{"compound": "LiGaSTe", "space_group": "Aem2", "method": "PBE", "volume [A^3/atom]": 25.9}
{"compound": "CuInO2", "space_group": "P63/mmc", "experimental value": "CuInO2 (R-3m): volume 13.60 Å³/atom (diffraction)", "method": "LDA", "volume [A^3/atom]": 13.1}
{"compound": "InGa2AlSb4 (indium gallium aluminum antimonide)", "space_group": "R3m", "system": "under uniaxial strain of +1.5% in the [0001] direction", "method": "PBEsol", "volume [A^3/atom]": 30.5}
{"compound": "cubic perovskite rubidium lead trichloride", "method": "PBE", "volume [A^3/atom]": 37.1}